Hg2TeO5 (Pna21): calculated and measured properties

Volume: calculated: r²SCAN 13.65 Å³/atom; r2SCAN+rVV10 13.37 Å³/atom | experiment: 13.42 Å³/atom (diffraction)